Computed values

cyclo[C(C(C)(CH3))CHCHC(CH2)CHCH] adsorbed on Ru(0001) / rev-vdW-DF2 / minimum bond length from adsorbed-species carbon to surface ruthenium 2.00 Å / max. C-C bond length (adsorbate) 1.51 Å
Si (Fd-3m, No. 227), periodically ordered alloy containing 1 C_Si per 32 Si lattice sites, electrically neutral I-43m cell of Si31C, tensile test along [111], fully relaxed apart from the imposed strain / HSE06 on r²SCAN geometries (remark: on a coarse k-mesh that may miss the band edges) / band gap at the r2SCAN peak stress (highest occupied to lowest unoccupied level, zero if the solute adds carriers) 0.41 eV
Ge-doped polar orthorhombic Hf0.5Zr0.5O2 (Pca2₁) with Ge on 6.25% of cation sites, film orientation (111), +1% biaxial strain, Hf15Zr15Ge2O64 simulation cell, one quasi-random structure / LDA (remark: not checked against measurements) / a 5.244 Å / lattice parameter b 4.987 Å / c-axis length 5.011 Å
gas-phase reaction Mn(MeCp)(CO)3 + NH3 → Mn(NH2)(CO)3 + MeCpH / ωB97M(2)//PBE0-D3(BJ) (remark: not checked against measurements; far from the other functionals) / ΔH(298 K) of reaction 313.4 kJ mol⁻¹
the reaction CH3C(CH2)CH2* → CH3C(CH)CH2* + H* on Mo(321) / r²SCAN+rVV10//rev-vdW-DF2 (remark: the same calculation in rev-vdW-DF2 missed its lab check) / transition-state energy relative to the adsorbed reactant 0.89 eV
an isolated pair of neutral C and Cr atoms, lowest electronic state found, relative to the separate atoms / scalar-relativistic ωB97M-V (remark: not checked against measurements) / V(r = 0.8 Å) 54.70 eV / V(r = 0.9 Å) 28.93 eV / V(r = 1 Å) 14.60 eV / V(r = 1.1 Å) 6.496 eV / V(r = 1.2 Å) 1.849 eV / V(r = 1.3 Å) -0.734 eV
SiOCH model surface of methylated a-SiO2 (2.8 Si-CH3/nm², 1.4 OH/nm²), reaction O-H* + SiH4 → O-SiH3* + H2, 1.45 nm² surface unit cell, gas-phase pressure of 10 Pa / transition-state theory on ωB97M-V//r²SCAN+rVV10 (remark: r2SCAN+rVV10 missed its lab check on sticking probabilities; one patch of a glass that a learned potential made; the slab may have a lower form) / log10 of the site-normalised net rate (s⁻¹) at 150 °C, parallel reactions not considered -15.1 / log10 of the site-normalised net rate (s⁻¹) at 250 °C, parallel reactions not considered -11.9 / log10 of the site-normalised net rate (s⁻¹) at 350 °C, parallel reactions not considered -9.6 / log10 of the site-normalised net rate (s⁻¹) at 450 °C, parallel reactions not considered -8.0
aqueous conversion of [CoCl(H2O)5]⁺ (octahedral, quartet) to [CoCl(H2O)4]⁺ (trigonal bipyramidal, quartet), reaction balanced with liquid water / LC-ωPBE-D3(BJ)/SMD//B3LYP-D4 with no outer waters (remark: not checked against measurements) / standard-state Gibbs free energy change (25 °C) 7.3 kJ mol⁻¹
AlCo (Pm-3m, No. 221), free-standing (111) slab, 0.41 nm thick,, 5 atomic layers thick, Al-terminated top and bottom, current in the [1-21] direction at 300 K / r²SCAN on rescaled PBEsol geometries (remark: not checked against measurements) / G_ball/W 5.10 G₀/nm / ballistic conductance per unit cross-sectional area 0.971 ×10¹⁵ S/m² / Sharvin conductance per unit area relative to the bulk value 2.51 / conductivity normalised by its bulk value at the same constant τ 1.43
β-SiC, Br_C defect, Δμi = 0 for all elements, relative to the elemental phases / r²SCAN with HSE06 band edges (remark: not converged with the cell's size; an unsure finite-size correction; not checked against measurements) / defect formation enthalpy with the Fermi energy at midgap 4.92 eV / lowest-formation-energy charge state at midgap 3 e
gaseous AlH(tBu), name: (tert-butyl)hydridoaluminium / ωB97M-V//ωB97X-D3(BJ) / ΔE for cation relaxation from the neutral equilibrium structure -0.70 eV / anion relaxation energy (E_relaxed − E_neutral geometry) -0.32 eV
aqueous cleavage of the Hf-O bond of Hf(OH)3-OAl(OH)2(H2O) (a cluster model of doped or mixed HfO2) by HF2⁻, microsolvated by 3 additional H2O, etchant at 1 M, associative route (new group binds the metal first), not the lowest identified / ωB97M-V/SMD//B3LYP-D4 (remark: this method missed its lab check; the metal has fewer neighbors than in many solids, so may react far more easily than its film; the metal may hold too few waters; ωB97M-V's barriers on metals are below measured ones; forms with a further bridge, which can be much lower, were left out) / Gibbs energy of activation at 25 °C taken as the largest increase from the reactants or any preceding minimum 68.1 kJ mol⁻¹
gas-phase dissociative electron attachment e⁻ + TiEtCl2 → TiEtCl⁻ (rearranged) + Cl / r²SCAN-D4//ωB97X-D3(BJ) (remark: not checked against measurements; a ground state's spin is unsure) / thermochemical reaction threshold ΔE(0 K) 4.22 eV
ZnGaInO4 (P2/m, No. 10), Rh_Ga defect, Ga and Zn ordered in rows, charge +1, spin 1/2, about Cs symmetry, nucleus: O with 1 Rh at 1.99 Å and 3 In at 2.22 to 2.28 Å, 1.99 Å from the atom with the most spin / HSE06 / isotropic hyperfine parameter a for ¹⁷O -1.34 MHz / b(¹⁷O) in A∥ = a + 2b -1.91 MHz / ¹⁷O quadrupole coupling constant -4.52 MHz / EFG asymmetry parameter η 0.07 / N↑ − N↓ in the atom's Voronoi cell 0.001 electrons / site-projected net spin of p character (PAW sphere) -0.001 electrons
layered hexagonal Ga0.75Sc0.25N alloyed with In (12.5% of the cation sublattice), flat layers imposed, cell and ions relaxed to zero stress, single Ga30Sc12In6N48 SQS cell / HSE06 on r²SCAN+rVV10 geometries (remark: this method missed its lab check) / computed band gap Eg (counting any defect levels) 2.5 eV
fluorinated α-Al2O3(0001), with 15.3 bridging F per nm², band of the antisymmetric Al-F stretch of F bonded to two Al (mixed with the skeletal bend at Al bonded to three F and three O; the higher in wavenumber of 2 such; one mode per cell), A_cell = 1.4 nm² / rev-vdW-DF2 (remark: not checked against measurements) / infrared intensity per cell for polarization perpendicular to the surface 58 km/mol
atomic S adsorbed on bare Co(0001), coverage 1.19 per nm² / RPBE (remark: the same calculation in r2SCAN+rVV10 missed its lab check) / binding energy to the surface (negative if bound) -4.64 eV
amorphous phase of In-Ga-Zn-O with 1:2:1 cation stoichiometry, O atom (bonded to 1 In, 1 Ga and 1 Zn; 2.81 Å from the defect) at an O vacancy holding one H (charge +1; as H on metal; the missing O was bonded to 3 Ga; nearest metals Ga at 1.9 Å, Ga at 2.3 Å, Ga at 2.3 Å, Zn at 2.5 Å and Ga at 3.4 Å) / HSE06 on r²SCAN geometries (remark: such values missed their lab check; a learned potential made the glass) / ¹⁷O C_Q 5.90 MHz
gas-phase reaction WCl2(NMe2)4 → WCl(NMe2)4 + Cl / a collision-limit estimate on ωB97M-V//PBE0-D3(BJ) (remark: not checked against measurements; the functionals disagree widely) / log10 of an upper bound on the high-pressure rate constant in s⁻¹ at 200 °C -13.5 / log10 of an upper bound on the high-pressure rate constant in s⁻¹ at 300 °C -8.2 / log10 of an upper bound on the high-pressure rate constant in s⁻¹ at 400 °C -4.4
conversion of adsorbed C2H4 and adsorbed oxygen into adsorbed CH2CH and adsorbed OH on Rh(111) / rev-vdW-DF2 (remark: not checked against measurements) / ΔrE for separately adsorbed species 0.21 eV
AuCu3-type Ga3Lu / r²SCAN + SOC (remark: not checked against measurements) / λep 0.642 / transport electron-phonon coupling constant λtr 0.651 / logarithmic mean phonon energy, ω_log 12.7 meV [measured: electron–phonon coupling constant = 0.55 (cubic AuCu3-type, single crystal, by McMillan's formula, specific heat with McMillan inversion)]
dissociative attachment of a free electron to GeFBr (gas phase, products GeF⁻ and Br) / r²SCAN-D4//ωB97X-D3(BJ) (remark: not checked against measurements) / thermochemical reaction threshold ΔE(0 K) 2.59 eV
gas-phase reaction GeCpMe3 → GeCpMe2 + Me / ωB97M-V//PBE0-D3(BJ) / bond dissociation enthalpy at 298 K 333.8 kJ mol⁻¹ / reaction Gibbs energy, ΔrG, at T = 298 K and p = 1 bar 284 kJ mol⁻¹ / reaction Gibbs energy, ΔrG, at T = 500 K and p = 1 bar 249 kJ mol⁻¹ / reaction Gibbs energy, ΔrG, at T = 700 K and p = 1 bar 215 kJ mol⁻¹
rutile MgF2, Sc_Mg defect / r2SCAN / distance between Sc and its nearest neighbor F in the +1 charge state 2.02 Å / displacement of Sc from the lattice site in charge state +1 0.00 Å / distance between Sc and its nearest neighbor F in the 0 charge state 2.09 Å / displacement of Sc from the lattice site in charge state 0 0.00 Å
the gas-phase dissociative ionization e⁻ + SnMe2I2 → SnMeI2⁺ + CH3 + 2 e⁻ / B2GP-PLYP-D3(BJ)//ωB97X-D3(BJ) (remark: not checked against measurements) / thermochemical reaction threshold ΔE(0 K) 9.92 eV
amorphous phase of In-Ga-Zn-O with 4:2:3 cation stoichiometry, O atom (neighbours Ga at 1.81 Å (which has 4 O), Ga at 1.85 Å (4 O), Zn at 2.13 Å (4 O), In at 2.35 Å (6 O); 3.1 Å from the defect) at an O vacancy (charge +2; the missing O was bonded to 1 In, 1 Ga and 2 Zn; nearest metals Zn at 2.3 Å, Zn at 2.3 Å, Ga at 2.9 Å, Ga at 3.2 Å and In at 3.7 Å), 1 eV smearing, energy calibration from the experimental ZnO peak position / r²SCAN with half a core hole (remark: such values missed their lab check; a learned potential made the glass; includes a lasting rearrangement of the glass) / oxygen K-edge XAS onset (0.25 Mb cross-section threshold) 533.01 eV / spectral centroid Ec of the oxygen K-edge absorption in the range 528 to 548 eV 539.15 eV / position of the 1st of 3 absorption peaks at the O K edge 535.4 eV / absorption peak position E_peak at the O K edge (peak 2 of 3) 537.4 eV / oxygen K-edge NEXAFS peak position (3rd peak out of 3) 541.8 eV
3C-Ag, Mo_Ag defect / r2SCAN / solute local moment 3.0 Bohr magnetons / difference in total spin moment between the defective and perfect supercells, M(defect) − M(perfect) 3.5 Bohr magnetons
Cl-atom loss on electron ionization of gaseous TiCl(NH3) (products: Ti(NH3)⁺ + Cl + 2 e⁻) / CCSD(T)//ωB97X-D3(BJ) (remark: not checked against measurements; a ground state's spin is unsure) / thermochemical reaction threshold ΔE(0 K) 10.14 eV
bare W(100), one impact of a neutral 15 eV He atom, incident along the normal, on a line that passes 1.08 Å from W at the top and 1.44 Å from W 1.5 Å below the top, slab at 0 K, depths below the host's highest atom, negative above it / r²SCAN molecular dynamics (remark: one trajectory, not a mean) / potential energy gained by the system at time 0.5 fs 0.03 eV / potential energy gained by the system at time 2.9 fs 0.10 eV / potential energy gained by the system at time 5.3 fs 0.29 eV / potential energy gained by the system at time 7.8 fs 1.13 eV / potential energy gained by the system at time 10.5 fs 5.62 eV / potential energy gained by the system at time 13.6 fs 4.30 eV
Si-terminated bare CoSi2(111) surface (outermost trilayer Si-Co-Si), surface Co atom (bonded to 7 Si, and to S of the adsorbate; 0.5 Å below the adsorbate-free surface's top heavy atom) beside intact adsorbed thiophene, at a coverage of 0.91/nm² / PBEsol ΔSCF on r²SCAN+rVV10 geometries (remark: its lab check passed, but had no case like this; its calibration, in a metal, may not carry over) / Co 2p3/2 binding energy (referenced to the Fermi level, calibrated to one measured line) 778.54 eV
gaseous ReO2H, name: hydridodioxorhenium / B2GP-PLYP-D3(BJ)//ωB97X-D3(BJ) (remark: the singlet is spin-contaminated, so the true gap may differ much; a ground state's spin is unsure) / E(singlet) − E(triplet) 0.11 eV
AlIn3As4 (P-43m, No. 215), Ru_In defect, ordered phase of the alloy, optimal growth conditions for incorporation, chemical potentials of -0.63 eV (Ru) and -0.34 eV (In) relative to their elemental references / r²SCAN+rVV10 with HSE06 band edges + a polaron self-interaction correction (remark: not checked against measurements) / formation energy at the VBM for charge state 0 2.68 eV